Within r2SCAN, Tl2Pt5S6 (P21/c) is found to have a volume of 21.0 Å³ per atom.
VFe4Pt (F-43m) was studied in r2SCAN, where its volume equals 12.8 Å³ per atom.
cubic Rb₂NpZrO₆ (Fm3̄m, no. 225) was studied in r2SCAN+U, where its volume equals 14.9 Å³ per atom.
rhombohedral CeAc₃O₆ (R3̄, no. 148) was studied in r2SCAN+U, where its volume equals 19.9 Å³ per atom.
Within r2SCAN, Li2Pb3HfS6 (C2/m) is found to have a volume of 22.6 Å³ per atom.
tetragonal Ni₉Cu₂Ga (P4/mmm, no. 123) was studied in r2SCAN, where its volume equals 10.8 Å³ per atom.
monoclinic ordered K₁.₅Na₀.₅TlBr₃ (C2/m, no. 12) was studied in r2SCAN+rVV10, where its volume equals 33.9 Å³ per atom.
Within r2SCAN, Nd2Zn3Ge6 (Cmcm) is found to have a volume of 19.7 Å³ per atom. When it is measured, the volume is 19.53 Å³/atom (293 K, diffraction).